Computed values

Task: estimate the r²SCAN result for Pt1 Ti2 W1 (space group P4/mmm).
Answer: volume 16 Å³/atom

Q: What does r²SCAN give for Y2In3 (space group Fdd2)?
A: The volume is 26 Å³/atom.

Task: estimate the r2SCAN+U result for Cl6 Fr1 Pu2 (space group C2/m).
Answer: volume 40 Å³/atom

Q: What does r2SCAN+U give for Ca2 Co1 O6 Pt1 (space group P-1)?
A: The volume is 11 Å³/atom.

Q: What does r²SCAN give for Mg1 Np3 O12 Tl2 (space group C2/m)?
A: The volume is 18 Å³/atom.

Task: estimate the r²SCAN result for ZrVNi (space group Amm2).
Answer: volume 15 Å³/atom

Q: What does r²SCAN give for Mg2 Sc1 Zr1 (space group P4mm)?
A: The volume is 23 Å³/atom.

Task: estimate the r²SCAN result for Rb2SOF4 (space group Cmcm).
Answer: volume 17 Å³/atom

Q: What does r2SCAN+rVV10 give for Ba1 Ca2 P1 Sb1 (space group P4mm)?
A: The volume is 38 Å³/atom.

Q: What does r2SCAN+rVV10 give for Fr1 Nd1 Se2 (space group R-3m)?
A: The volume is 35 Å³/atom.

Task: estimate the r²SCAN result for Ba1 F5 In1 (space group Immm).
Answer: volume 20 Å³/atom

Task: estimate the r2SCAN+rVV10 result for At1 Br2 Rb1 (space group R-3m).
Answer: volume 52 Å³/atom

Q: What does r²SCAN give for F4 H1 Na5 (space group R-3m)?
A: The volume is 12 Å³/atom.

Measurements on Ga3 Ni3 Zn1 (Ia-3d) find a volume of 13.33 Å³/atom (diffraction).
Q: What does r²SCAN give for Ga3 Ni3 Zn1 (space group R-3m)?
A: The volume is 13 Å³/atom.

Q: What does r2SCAN+rVV10 give for Fe1 Nb3 S2 Se8 (space group Pm)?
A: The volume is 21 Å³/atom.

Q: What does r²SCAN give for Y2Pd2Al3 (space group C2/m)?
A: The volume is 19 Å³/atom.